CsNp(SO4)2 (P21/c): calculated and measured properties

### Volume
| source | value | notes |
|---|---|---|
| measured | 15.29 Å³/atom | 296 K, diffraction |
| r2SCAN+U | 15.46 Å³/atom | calculated |
| r2SCAN | 15.43 Å³/atom | calculated |